DFT results

* HfNbV2O8 (P2/m): LDA mean atomic volume 10.7 A^3/atom
* orthorhombic Si2GeO6 (C222): LDA computed VBM–CBM gap 4.61 eV
* orthorhombic FeMnPtNi (Pmmm), biaxial ε∥ = +2%, (001) plane: GGA-PBEsol computed VBM–CBM gap 0.00 eV
* Cd2Ni2Ta2O9 (P-3c1): PBE+U enthalpy of formation -2.27 eV atom⁻¹
* cubic LaHg3 (Pm-3m): PET-OMAD-S (machine-learned potential) polycrystalline longitudinal sound velocity 2.362 km s⁻¹, transverse elastic wave velocity in the polycrystal 1.092 km s⁻¹, θD^el 124.4 K
* TiSiO4 (Cmmm): AM05 electron effective mass 0.81 mₑ
* Ge6SSe3Te2 (C2/m): PET-OMat-S (machine-learned potential) enthalpy of formation -0.14 eV atom⁻¹
* cubic TaMnRuAl (F-43m), biaxial ε∥ = -1%, (001) plane: vdW-DF-cx net magnetization 0.23 Bohr magnetons per atom
* rhombohedral Tl3AsS3 (R3m), biaxially strained by +2% in the (11-20) plane, cell otherwise fixed: rSCAN electron effective mass 0.38 mₑ
* trigonal Pt4Au3Ag2Sn3 (P-3m1): GGA-PBEsol mean atomic volume 17.4 A^3/atom
* cubic NbMoCo4 (F-43m), ε = +3% along [111], all other strain components zero: GGA-PBEsol average distance from each atom to its closest neighbor 2.457 Å, minimum first-shell distance around Nb 2.723 Å, largest Nb–ligand distance in the first coordination shell 2.881 Å
* monoclinic tantala (Ta2O5) (Cm): r²SCAN (remark: doubtful: the result may have an error that comes from the set-up or the analysis) largest O–ligand distance in the first coordination shell 2.418 Å
* trigonal Cu2ZnSnO4 (P-3m1): GGA-PBEsol (remark: doubtful) DOS within ~0.2 eV of EF 0.450 states/eV per atom
* GeBiSbTe4, sheet, -0.5% biaxial strain in its plane: HSE06@PBE (remark: doubtful) E_vac − E_CBM 4.41 eV
* hexagonal molybdenum phosphide, biaxial ε∥ = -1.5%, (0001) plane: GGA-PBE DOS within ~0.2 eV of EF 0.370 states/eV per atom, average electron speed at the Fermi level 6.485 10⁵ m/s, strain energy Es 7.893 meV per atom, mean in-plane stress σ∥ (positive = tensile) -5.874 GPa
* rhombohedral Bi2RuFeO6 (R3): MACE-MPA-0 (machine-learned potential) (remark: without LO-TO splitting) highest optical phonon frequency at Γ 394 1/cm
* LiSbCl2I2 (P3m1), at 3 GPa: PBE+D4 mean atomic volume 25.2 A^3/atom
* monoclinic SnGe4SiN8 (Pm): PBE+D3(BJ) electron effective mass 0.26 mₑ
* rhombohedral Mg2TiSiO6 (R3): GGA-PBE hole effective mass (harmonic mean over directions) 1.665 mₑ
* orthorhombic HgSiN2 (Pna21), 2.5 GPa: HSE06@PBE computed VBM–CBM gap 1.56 eV
* orthorhombic InAlPSb (Pmm2): PET-MAD-S 1.6 (machine-learned potential) enthalpy of formation -0.32 eV atom⁻¹
* anti-K2NiF4-type Ca4As2O, ε = +2% along [001], all other strain components zero: PBE+D3 hole effective mass (harmonic mean over directions) 0.309 mₑ
* orthorhombic ordered PtGe0.5Si0.5 (Pmn21), +1.5% strain applied along the [010] axis: revTPSS computed VBM–CBM gap 0.00 eV
* monoclinic Li2InGaO4 (P2/m): GGA-PBE enthalpy of formation -1.77 eV atom⁻¹
* rhombohedral ordered AlP0.5As0.5 (R3m): GGA-PBEsol computed direct gap Eg,dir 2.123 eV
* rhombohedral CdMnS2 (R-3m): GGA-PBE enthalpy of formation -0.50 eV atom⁻¹
* NbSSe, 2D form: GGA-PBE (remark: doubtful) workfunction 5.73 eV
* monoclinic ordered Zr0.25Ti0.75O2 (Cm), biaxial ε∥ = -1.5%, (010) plane: GGA-PBEsol electron effective mass 0.64 mₑ
* tetragonal KLaRu2O6 (P4/mmm): GGA-PBE mean atomic volume 12.4 A^3/atom
* cubic V6CoNi (Pm-3): GGA-PBE enthalpy of formation -0.18 eV atom⁻¹
* Ta (Im-3m): r²SCAN mean atomic volume 18.1 A^3/atom [experiment: volume = 18.06 Å³/atom (diffraction)]
* rhombohedral Cs4BaBr6 (R-3c), +3.6% strain applied along the [11-20] axis: r²SCAN computed direct gap Eg,dir 4.838 eV